Computed values

r2SCAN gives CaPbTe2 (space group P4/mmm) a splitting between the spin-up and spin-down conduction band minima of 0.00 eV, an energy separation to the next conduction band at the CBM of 0.13 eV, a minimum splitting between the top two valence bands near the VBM of 0.75 eV, a minimum eigenvalue of the hole effective-mass tensor of 0.14 m_e, a highest hole effective mass in any crystal direction of 0.27 m_e and an energy separation between the VBM and the opposite-spin valence band edge of 0.00 eV.

a calculation of effective masses (r2SCAN on HSE06+D3's structure, without spin-orbit coupling) predicts that In4Sb2S9 (space group P21/m) has a splitting between the spin-up and spin-down conduction band minima of 0.00 eV, an energy separation to the next conduction band at the CBM of 0.17 eV, a minimum splitting between the top two valence bands near the VBM of 0.00 eV, a minimum eigenvalue of the hole effective-mass tensor of 1.05 m_e, a highest hole effective mass in any crystal direction of 35.27 m_e and an energy separation between the VBM and the opposite-spin valence band edge of 0.00 eV.

r2SCAN predicts that Bi2O2Se (space group I4/mmm) has a splitting between the spin-up and spin-down conduction band minima of 0.00 eV, an energy separation to the next conduction band at the CBM of 3.95 eV, a minimum splitting between the top two valence bands near the VBM of 0.15 eV, a minimum eigenvalue of the hole effective-mass tensor of 0.49 m_e, a highest hole effective mass in any crystal direction of 16.9 m_e and an energy separation between the VBM and the opposite-spin valence band edge of 0.00 eV. Experimentally, it has a hole mass of 0.3 m_e (single crystal, transverse, ARPES).

a calculation of effective masses (r2SCAN on HSE06+D3's structure, without spin-orbit coupling) gives Cu2CdSiS4 (space group Pmn21) a splitting between the spin-up and spin-down conduction band minima of 0.00 eV, an energy separation to the next conduction band at the CBM of 0.69 eV, a minimum splitting between the top two valence bands near the VBM of 0.10 eV, a minimum eigenvalue of the hole effective-mass tensor of 0.58 m_e, a highest hole effective mass in any crystal direction of 2.56 m_e and an energy separation between the VBM and the opposite-spin valence band edge of 0.00 eV.

a calculation of effective masses (r2SCAN on HSE06's structure, without spin-orbit coupling) predicts that Cd2SnO4 (space group Pbam) has a splitting between the spin-up and spin-down conduction band minima of 0.00 eV, an energy separation to the next conduction band at the CBM of 3.22 eV, a minimum splitting between the top two valence bands near the VBM of 0.00 eV, a minimum eigenvalue of the hole effective-mass tensor of 1.85 m_e, a highest hole effective mass in any crystal direction of 37.15 m_e and an energy separation between the VBM and the opposite-spin valence band edge of 0.00 eV.

a calculation of effective masses (r2SCAN on HSE06's structure, without spin-orbit coupling) predicts that TaGaO3 (space group C2/m) has a splitting between the spin-up and spin-down conduction band minima of 0.00 eV, an energy separation to the next conduction band at the CBM of 0.37 eV, a minimum splitting between the top two valence bands near the VBM of 0.59 eV, a minimum eigenvalue of the hole effective-mass tensor of 0.93 m_e, a highest hole effective mass in any crystal direction of 37.38 m_e and an energy separation between the VBM and the opposite-spin valence band edge of 0.00 eV.

a calculation of effective masses (r2SCAN on HSE06's structure, without spin-orbit coupling) predicts that HfIn2S3 (space group P21/m) has a splitting between the spin-up and spin-down conduction band minima of 0.00 eV, an energy separation to the next conduction band at the CBM of 0.20 eV, a minimum splitting between the top two valence bands near the VBM of 1.31 eV, a minimum eigenvalue of the hole effective-mass tensor of 0.15 m_e, a highest hole effective mass in any crystal direction of 1.24 m_e and an energy separation between the VBM and the opposite-spin valence band edge of 0.00 eV.

a calculation of effective masses (r2SCAN on HSE06's structure, without spin-orbit coupling) gives α-dilanthanum trisulfide a splitting between the spin-up and spin-down conduction band minima of 0.00 eV, an energy separation to the next conduction band at the CBM of 0.69 eV, a minimum splitting between the top two valence bands near the VBM of 0.00 eV, a minimum eigenvalue of the hole effective-mass tensor of 0.92 m_e, a highest hole effective mass in any crystal direction of 1.75 m_e and an energy separation between the VBM and the opposite-spin valence band edge of 0.00 eV.

a calculation of effective masses (r2SCAN on HSE06's structure, without spin-orbit coupling) gives Zn2MgSe3 (space group Cc) a splitting between the spin-up and spin-down conduction band minima of 0.00 eV, an energy separation to the next conduction band at the CBM of 1.26 eV, a minimum splitting between the top two valence bands near the VBM of 0.00 eV, a minimum eigenvalue of the hole effective-mass tensor of 0.73 m_e, a highest hole effective mass in any crystal direction of 0.97 m_e and an energy separation between the VBM and the opposite-spin valence band edge of 0.00 eV.

a calculation of effective masses (r2SCAN on HSE06's structure, without spin-orbit coupling) predicts that barium copper tin sulfide (BaCu2SnS4) (space group P3121) has a splitting between the spin-up and spin-down conduction band minima of 0.00 eV, an energy separation to the next conduction band at the CBM of 0.96 eV, a minimum splitting between the top two valence bands near the VBM of 0.00 eV, a minimum eigenvalue of the hole effective-mass tensor of 0.89 m_e, a highest hole effective mass in any crystal direction of 5.93 m_e and an energy separation between the VBM and the opposite-spin valence band edge of 0.00 eV.

r2SCAN predicts that Bi4GeS7 (space group C2/m) has a splitting between the spin-up and spin-down conduction band minima of 0.00 eV, an energy separation to the next conduction band at the CBM of 0.27 eV, a minimum splitting between the top two valence bands near the VBM of 0.67 eV, a minimum eigenvalue of the hole effective-mass tensor of 0.48 m_e, a highest hole effective mass in any crystal direction of 1.42 m_e and an energy separation between the VBM and the opposite-spin valence band edge of 0.00 eV.

a calculation of effective masses (r2SCAN on HSE06's structure, without spin-orbit coupling) predicts that CuIn2PS2 (space group I-4m2) has a splitting between the spin-up and spin-down conduction band minima of 0.00 eV, an energy separation to the next conduction band at the CBM of 1.88 eV, a minimum splitting between the top two valence bands near the VBM of 0.00 eV, a minimum eigenvalue of the hole effective-mass tensor of 0.95 m_e, a highest hole effective mass in any crystal direction of 1.33 m_e and an energy separation between the VBM and the opposite-spin valence band edge of 0.00 eV.

a calculation of effective masses (r2SCAN on HSE06's structure, without spin-orbit coupling) predicts that GaGeO3 (space group P-31m) has a splitting between the spin-up and spin-down conduction band minima of 0.00 eV, an energy separation to the next conduction band at the CBM of 3.31 eV, a minimum splitting between the top two valence bands near the VBM of 0.88 eV, a minimum eigenvalue of the hole effective-mass tensor of 0.47 m_e, a highest hole effective mass in any crystal direction of 2.00 m_e and an energy separation between the VBM and the opposite-spin valence band edge of 0.00 eV.

r2SCAN gives ZrSnTe4 (space group Cmc21) a splitting between the spin-up and spin-down conduction band minima of 0.00 eV, an energy separation to the next conduction band at the CBM of 0.00 eV, a minimum splitting between the top two valence bands near the VBM of 0.30 eV, a minimum eigenvalue of the hole effective-mass tensor of 0.22 m_e, a highest hole effective mass in any crystal direction of 0.88 m_e and an energy separation between the VBM and the opposite-spin valence band edge of 0.00 eV.

a calculation of effective masses (r2SCAN on HSE06's structure, without spin-orbit coupling) predicts that PtAgPS2 (space group Cmc21) has a splitting between the spin-up and spin-down conduction band minima of 0.00 eV, an energy separation to the next conduction band at the CBM of 0.86 eV, a minimum splitting between the top two valence bands near the VBM of 0.49 eV, a minimum eigenvalue of the hole effective-mass tensor of 0.30 m_e, a highest hole effective mass in any crystal direction of 1.29 m_e and an energy separation between the VBM and the opposite-spin valence band edge of 0.00 eV.

r2SCAN gives tetradymite Bi2Te2S a splitting between the spin-up and spin-down conduction band minima of 0.00 eV, an energy separation to the next conduction band at the CBM of 0.70 eV, a minimum splitting between the top two valence bands near the VBM of 0.79 eV, a minimum eigenvalue of the hole effective-mass tensor of 0.16 m_e, a highest hole effective mass in any crystal direction of 0.20 m_e and an energy separation between the VBM and the opposite-spin valence band edge of 0.00 eV.